DFT results

Task: estimate the BLYP result for SrGa2O4 in #14.
Answer: unit-cell parameter a 8.567 Å, b-axis lattice constant 9.216 Å, lattice constant c 10.951 Å and β angle 94.21 degrees

In experiments on Ba3MgTa2O9 (P-3m1), the volume is 13.65 Å³/atom (diffraction).
Task: estimate the PBE0 result for 1:2 ordered perovskite Ba3MgTa2O9.
Answer: average volume per atom 14 Å³ per atom

Q: What does B3LYP give for double perovskite Sr2YbNbO6?
A: The heat of formation is -3.3 eV/atom.

Task: estimate the G₀W₀@HSE06 result for orthorhombic SrZrO3 in #62 (using the r²SCAN-relaxed structure).
Answer: calculated smallest direct band-gap energy Eg,dir 6.36 eV

Q: What does B3LYP give for HgCdSBr in #65?
A: The average volume per atom is 31 Å³ per atom.

Experimentally, Pd2ZrGa (Fm-3m) has a = 6.375 Å (polycrystal, powder XRD).
Q: What does revPBE+D3 give for Pd2ZrGa in Fm-3m?
A: The unit-cell parameter a is 6.343 Å.

Task: estimate the BEEF-vdW result for MnGa4 in #229.
Answer: average volume per atom 18 Å³ per atom

Q: What does HSE06+D3 give for CuCd(SeO3)2 in #14 (remark: in its own antiferromagnetic order)?
A: The magnetization M is 0.0 μ_B/atom.

In experiments on Cs5P5Se12 (P-4), the optical gap is 2.17 eV (approximate absorption edge).
Q: What does r²SCANh give for Cs5P5Se12 in P-4 (on the r2SCAN+rVV10 structure)?
A: The calculated smallest direct band-gap energy Eg,dir is 2.43 eV.

Q: What does r²SCAN with its own U and V give for BaMnO3 in P63mc (on the r2SCAN+U structure)?
A: The calculated band gap is 3.0 eV.

Task: estimate the revPBE result for CrBr3 in R-3 (remark: it relaxed far from the starting structure; the highest polar mode's).
Answer: TO(Γ) frequency 283 cm⁻¹

Measurements on AlTi4N3 (P63/mmc) find a = 2.988 Å (hexagonal).
Task: estimate the DFT-PBE result for AlTi4N3 MAX phase.
Answer: unit-cell parameter a 2.993 Å and lattice constant c 23.470 Å

Measurements on Ca2N (R-3m) find a volume of 24.02 Å³/atom (298 K, diffraction).
Q: What does r²SCAN0 give for Ca2N in #166?
A: The average volume per atom is 24 Å³ per atom.

Experimentally, BiTeI (P-3m1) has a band gap of 0.38 eV.
Q: What does CAM-B3LYP give for BiTeI in #156 (geometry: r2SCAN-rVV10)?
A: The calculated smallest direct band-gap energy Eg,dir is 3.84 eV.

Q: What does DFT-r2SCAN give for HfRh in #221?
A: The atomisation energy per atom is 6.78 eV/atom.

Q: What does r²SCAN0 give for witherite (BaCO3) in Pnma?
A: The calculated smallest direct band-gap energy Eg,dir is 7.38 eV.

Measurements on InAs (F-43m) find a zone-centre TO phonon of 218 cm⁻¹ (300 K, Raman).
Task: estimate the BLYP result for InAs.
Answer: TO(Γ) frequency 186 cm⁻¹

Experimentally, RbCl (Fm-3m) has a volume of 35.60 Å³/atom (diffraction).
Task: estimate the DFT-r2SCAN result for B1 RbCl.
Answer: average volume per atom 36 Å³ per atom

In experiments on MgNb2O6 (Pbcn), the static permittivity is 21.7 (powder, microwave dielectric measurement).
Task: estimate the DFT-r2SCAN result for MgNb2O6 in Pbcn.
Answer: total (electronic + ionic) dielectric constant 22

Measurements on Ge3N4 (phase not stated) find a formation enthalpy of -15.1 kcal/mol, or -0.0935 eV/atom (298 K).
Task: estimate the HSEsol result for beta-Ge3N4 in P63/m.
Answer: heat of formation -0.2 eV/atom

Q: What does BEEF-vdW give for KInSe2 in #15?
A: The heat of formation is -0.9 eV/atom.

Q: What does vdW-DF3-opt2 give for SnF4 in #139?
A: The calculated band gap is 3.2 eV.

Task: estimate the SCAN result for YGa in #63.
Answer: magnetization M 0.1 μ_B/atom

Task: estimate the DFT-PBEsol result for Hg3AsS4Cl in #186.
Answer: heat of formation -0.3 eV/atom